Computed values

## NaSb (space group P4/mmm), -1% biaxial strain in the (001) plane
GGA-PBEsol results
lattice parameter a: 3.205 angstrom
unit-cell parameter c: 4.825 angstrom
crystallographic density Dx: 4.849 g/cm³
mean nearest-neighbour (NN) spacing: 3.205 angstrom
shortest bond length from Sb to its first coordination sphere: 3.205 angstrom
d_max from Sb to its first coordination shell: 3.310 angstrom
experiment: unstrained NaSb (monoclinic, P21/c): density 4.03 g/cm³ (calculated from crystal structure)

## ZnCdO₂ (space group P3m1)
GGA-PBEsol results
lattice parameter a: 3.382 angstrom
unit-cell parameter c: 16.89 angstrom
crystallographic density Dx: 6.245 g/cm³
mean nearest-neighbour (NN) spacing: 2.033 angstrom

## Ti₂CaBaO₆ (space group Amm2)
GGA-PBE results
lattice parameter a: 7.848 angstrom
b-axis lattice constant: 5.647 angstrom
unit-cell parameter c: 5.730 angstrom
crystallographic density Dx: 4.827 g/cm³
mean nearest-neighbour (NN) spacing: 2.026 angstrom

## Y₂GeSiO₇ (space group Cm), +1% biaxial strain in the (010) plane
GGA-PBE results
lattice parameter a: 7.054 angstrom
b-axis lattice constant: 9.053 angstrom
unit-cell parameter c: 4.942 angstrom
crystallographic density Dx: 4.205 g/cm³
mean nearest-neighbour (NN) spacing: 1.799 angstrom
shortest bond length from Ge to its first coordination sphere: 1.757 angstrom

## V₂S₃Se (space group P6̄m2), +3% biaxial strain in the (0001) plane
PBE+D3(BJ) results
lattice parameter a: 3.276 angstrom
unit-cell parameter c: 23.10 angstrom
crystallographic density Dx: 4.286 g/cm³
mean nearest-neighbour (NN) spacing: 2.405 angstrom
shortest bond length from S to its first coordination sphere: 2.380 angstrom
d_max from S to its first coordination shell: 2.383 angstrom

## TaNb3S8 (space group P2/m), -1.5% biaxial strain in the (001) plane
GGA-PBEsol results
lattice parameter a: 6.118 angstrom
b-axis lattice constant: 3.244 angstrom
unit-cell parameter c: 11.26 angstrom
crystallographic density Dx: 5.322 g/cm³
mean nearest-neighbour (NN) spacing: 2.412 angstrom
shortest bond length from Nb to its first coordination sphere: 2.412 angstrom

## SnZrSr₂O₆ (space group I4/m), -0.8% uniaxial strain along [001]
GGA-PBEsol results
lattice parameter a: 5.733 angstrom
unit-cell parameter c: 8.192 angstrom
crystallographic density Dx: 5.934 g/cm³
mean nearest-neighbour (NN) spacing: 2.163 angstrom
shortest bond length from Sn to its first coordination sphere: 2.040 angstrom
d_max from Sn to its first coordination shell: 2.065 angstrom

## BiSbTe₃, free-standing 2D crystal
GGA-PBEsol results
lattice parameter a: 4.288 angstrom
b-axis lattice constant: 7.449 angstrom
mean nearest-neighbour (NN) spacing: 3.024 angstrom
out-of-plane distance between the outermost atoms: 7.467 angstrom
shortest bond length from Bi to its first coordination sphere: 3.042 angstrom
d_max from Bi to its first coordination shell: 3.207 angstrom

## matlockite-type YOCl
GGA-PBE results
lattice parameter a: 3.909 angstrom
unit-cell parameter c: 6.757 angstrom
crystallographic density Dx: 4.515 g/cm³
mean nearest-neighbour (NN) spacing: 2.531 angstrom
shortest bond length from O to its first coordination sphere: 2.251 angstrom
d_max from O to its first coordination shell: 2.251 angstrom
experiment: a = 3.903, c = 6.597 Å (PbFCl type)

## CuAu-ordered Ga₂PAs
GGA-PBEsol results
lattice parameter a: 3.922 angstrom
unit-cell parameter c: 5.548 angstrom
crystallographic density Dx: 4.774 g/cm³
mean nearest-neighbour (NN) spacing: 2.388 angstrom

## TiSiO₄ (space group C2/m)
r²SCAN results
lattice parameter a: 9.571 angstrom
b-axis lattice constant: 3.701 angstrom
unit-cell parameter c: 7.278 angstrom
crystallographic density Dx: 3.879 g/cm³
mean nearest-neighbour (NN) spacing: 1.806 angstrom
lattice parameter β (conventional cell): 111.6 degrees

## Ni₂GeSi (space group P2₁), +1% biaxial strain in the (001) plane
GGA-PBEsol results
lattice parameter a: 4.632 angstrom
b-axis lattice constant: 4.570 angstrom
unit-cell parameter c: 4.535 angstrom
crystallographic density Dx: 7.547 g/cm³
mean nearest-neighbour (NN) spacing: 2.371 angstrom
shortest bond length from Si to its first coordination sphere: 2.341 angstrom

## GaInP₂ (space group P3m1), P3m1 order with 25% unlike pairs
LDA results
lattice parameter a: 3.948 angstrom
unit-cell parameter c: 13.08 angstrom
crystallographic density Dx: 4.639 g/cm³
mean nearest-neighbour (NN) spacing: 2.397 angstrom

## paraelectric NbLiO₃, -0.5% biaxial strain in the (11-20) plane
GGA-PBEsol results
lattice parameter a: 5.168 angstrom
unit-cell parameter c: 13.57 angstrom
crystallographic density Dx: 4.674 g/cm³
mean nearest-neighbour (NN) spacing: 1.965 angstrom
shortest bond length from Nb to its first coordination sphere: 1.974 angstrom
d_max from Nb to its first coordination shell: 1.979 angstrom
experiment: unstrained NbLiO3 (R-3c): a = 5.138, c = 13.499 Å (diffraction); unstrained NbLiO3 (R3c): density 4.65 g/cm³ (single crystal, 298 K)

## Ti₂La₃N₃O₄ (space group I4̄m2), at 8 GPa
GGA-PBEsol results
lattice parameter a: 3.852 angstrom
unit-cell parameter c: 20.23 angstrom
crystallographic density Dx: 6.841 g/cm³
mean nearest-neighbour (NN) spacing: 2.102 angstrom
shortest bond length from N to its first coordination sphere: 1.899 angstrom
d_max from N to its first coordination shell: 1.930 angstrom

## MgGeN₂ (space group P3m1), +3% uniaxial strain along [0001]
r²SCAN results
lattice parameter a: 3.193 angstrom
unit-cell parameter c: 5.514 angstrom
crystallographic density Dx: 4.261 g/cm³
mean nearest-neighbour (NN) spacing: 1.881 angstrom
shortest bond length from Mg to its first coordination sphere: 1.993 angstrom
d_max from Mg to its first coordination shell: 2.221 angstrom
experiment: unstrained MgGeN2 (Pna21): density 4.41 g/cm³ (X-ray density, X-ray powder diffraction)